Simulation summary

Crystal, Symmetry, Case, experimental value, Method, Result
CaLa2HfO6, "P2_1/c, no. 14", -, -, HISS+SOC, calculated band-gap energy 7.3 eV
beta-distrontium silicate, "P2_1/c, no. 14", "potassium-on-strontium substitution (8-fold site), 1/8 substitution", -, r2SCAN, M_tot per cell 0.997 μ_B; maximum atom-resolved spin moment 0.381 μ_B
AuInBi, "R-3m, no. 166", -, -, PET-MAD-S 1.6 (machine-learned potential), compression modulus 59 GPa
CeTiGe, P4/nmm, -, -, PBEsol, mean atomic volume 21 Å³ per atom
ilmenite-type magnesium metagermanate, -, -, "MgGeO3 (Pbca): optical gap 5.68 eV (polycrystal, 295 K, diffuse reflectance)", LDA, calculated largest spacing between adjacent energy levels near the Fermi level 3.883 eV; calculated occupied-unoccupied gap 3.883 eV
In2TiF6, C2/m, "(010) surface, 3.8 Å film", -, HSE06, calculated direct band gap 3.707 eV
silver(II) trifluoromethanesulfonate (AgC2S2O6F6), "P-1, no. 2", "two-dimensional (2D) nanosheet, 2L", -, r2SCAN+rVV10, density of states N(E) averaged over approximately E_F ± 0.2 eV 0.130 states/eV per atom
Sc4Pd2CuIn, "R-3m, no. 166", "neutral scandium antisite on the copper site, supercell of 32 atoms", -, TM, density of states N(E) averaged over approximately E_F ± 0.4 eV 0.890 states/eV per atom
hcp cobalt metal, -, "substitutional zirconium impurity, 1/36 substitution", -, r2SCAN, length of lattice vector a 2.492 Å; unit-cell parameter c 4.064 Å; mean distance between the dopant and its 12 nearest neighbours 2.604 Å; per-atom volume change ΔV/V_0 3.337 %
(110) RhNiAl2 surface, "Fm-3m, no. 225", 8.3 Å thick, -, HSE06, density of states N(E) averaged over approximately E_F ± 0.2 eV 0.285 states/eV per atom
ordered Ba0.5Ca0.5O10, "I4/mmm, no. 139", -, -, r2SCAN+D3(BJ), mean atomic volume 15 Å³ per atom
PtPd4Ni4, "I4/mmm, no. 139", -, -, PBEsol, density of states N(E) averaged over approximately E_F ± 0.2 eV 1.555 states/eV per atom; near-E_F spin polarization -71.51 %; isotropic shear modulus μ (Hill approximation) 80.47 GPa; aggregate Young's modulus Y (VRH) 214.8 GPa; elastic tensor component C11 335.4 GPa; elastic tensor component C12 137.6 GPa